Computed values

[PBE] Heusler MnCo2Ge (remark: doubtful: it includes the strain energy of another functional's geometry): ΔEf = -0.21 eV/atom [measured: formation enthalpy -127 kJ/mol (give or take 0.031, at 298 K, by direct synthesis calorimetry)]
[PBEsol] Re2MoO9 (Cmmm) (remark: doubtful): ΔEf = -1.77 eV/atom
[PET-OMat-S (machine-learned potential)] ordered Ge1.5Si1.5P4 (#6): ΔEf = 0.12 eV/atom
[r2SCAN] Sn2PbSi (#115): ΔEf = 0.20 eV/atom
[PBEsol] HfMoN2 (#12): ΔEf = -1.25 eV/atom
[PBE+D3(BJ)] TaWSSe3 (#156): ΔEf = -0.78 eV/atom
[PBE] Pt6PbSi2 (#174) (remark: doubtful: it includes the strain energy of another functional's geometry): ΔEf = -0.39 eV/atom
[r2SCAN] zincblende Sn0.5Ge0.5 (remark: doubtful: it includes the strain energy of another functional's geometry): ΔEf = 0.03 eV/atom
[PET-OMat-S (machine-learned potential)] CuAl2-type Ta2Ni: ΔEf = -0.24 eV/atom
[WC] LiCaAlF6 (#162) (remark: doubtful: it includes the strain energy of another functional's geometry): ΔEf = -3.25 eV/atom
[r2SCAN+D3(BJ)] Na6AsBi (#187) (remark: doubtful: it includes the strain energy of another functional's geometry): ΔEf = -0.52 eV/atom
[r2SCAN+D3(BJ)] NbWO4 (P-6m2) (remark: doubtful: it includes the strain energy of another functional's geometry): ΔEf = -2.20 eV/atom
[PW91] HfTi2N3 (#139) (remark: doubtful: it includes the strain energy of another functional's geometry): ΔEf = -1.77 eV/atom
[optB86b-vdW] ScBN2 (#187): ΔEf = -0.06 eV/atom
[PBEsol] AgLiTaNbO6 (#146): ΔEf = -2.33 eV/atom
[PBEsol] ordered Ta0.75Nb0.25N (#25) (remark: doubtful: it includes the strain energy of another functional's geometry): ΔEf = -1.37 eV/atom
[LDA] Ge2BiGaS5 (#156) (remark: doubtful: it includes the strain energy of another functional's geometry): ΔEf = -0.43 eV/atom
[r2SCAN+rVV10] PbZnO2 (#99): ΔEf = -1.21 eV/atom
[LDA] W2O3S3 (#35) (remark: doubtful: it includes the strain energy of another functional's geometry): ΔEf = -1.21 eV/atom
[PBE] HfTaN2 (P-6m2): ΔEf = -1.33 eV/atom
[PBE] TaTiCo6 (#187) (remark: doubtful: it includes the strain energy of another functional's geometry): ΔEf = -0.18 eV/atom
[rSCAN] TiNbCN (#156) (remark: doubtful: it includes the strain energy of another functional's geometry): ΔEf = -0.91 eV/atom
[MS2] TiMo3CN3 (#156) (remark: doubtful: it includes the strain energy of another functional's geometry): ΔEf = -0.67 eV/atom
[rev-vdW-DF2] PbHgSe2 (P3m1): ΔEf = -0.15 eV/atom